Calculated properties

crystal & space group & system & functional & remark & result & measured \\
\hline
trigonal MgZn2O3 & P3m1, #156 & P3m1 ordered phase, 17% dissimilar pairs & rSCAN & - & computed band gap 1.6 eV & MgZn2O3 (alloy, P63mc): band gap 3.99 eV (film, optical transmission) \\
monoclinic LiBO2 & P2_1/c, #14 & biaxially strained by -1.5% in the (001) plane & HSE06@PBE & - & computed smallest direct gap 7.339 eV & unstrained LiBO2 (P21/c): optical gap 7.56 eV (vacuum-UV transmission cutoff) \\
trigonal ScCu2InO4 & P-3m1, #164 & biaxially strained by -1% in the (0001) plane & MACE-MPA-0 (machine-learned potential) & - & lowest optical phonon at the zone centre (negative if imaginary) 40.09 cm⁻¹ & - \\
monoclinic CdHgZn2Te4 & Cm, #8 & - & GLLB-SC & - & mean electron effective mass 0.05 m_e & - \\
rhombohedral ordered Cd0.5Hg0.5Te & R3m, #160 & - & PET-OMat-S (machine-learned potential) & - & volume 37 Å³/atom & - \\
cubic EuNdB12 & Fm-3m, #225 & - & PBE+U & - & lattice constant a 8.306 Å & - \\
Sn4S5Te2Se & - & sheet & vdW-DF-cx & doubtful & work function 5.2 eV & - \\
trigonal PbHfNAs & P3m1, #156 & - & rev-vdW-DF2 & - & density of states within about 0.2 eV of the Fermi level 0.371 states/eV per atom; mean Fermi velocity 7.659 10⁵ m/s & - \\
Li2BeSiO4 & C2221 & -1.5% biaxial strain in the (001) plane & DFT-PBEsol & - & mean electron effective mass 0.57 m_e & - \\
hexagonal K5AgS3 & P-62m, #189 & - & DFT (LDA) & doubtful: the cell is unstable against strain in DFT & elastic constant C11 36.14 GPa; elastic constant C12 34.81 GPa; elastic constant C13 -0.60 GPa; elastic constant C33 29.62 GPa; elastic constant C44 -14.58 GPa & - \\
monoclinic ordered PdGe0.4Si0.6 & C2/m, #12 & at 6 gigapascals & DFT (LDA) & doubtful: the average over energy may be far from the value at the Fermi level itself, and can even change the other way & density of states within about 0.2 eV of the Fermi level 0.321 states/eV per atom & - \\
rhombohedral ordered Hf0.5Zr0.5O2 & R-3m, #166 & - & DFT-PBE & - & lattice constant a 3.603 Å; lattice constant c 17.65 Å; density 8.378 g/cm³; mean distance to the nearest neighbour 2.199 Å & - \\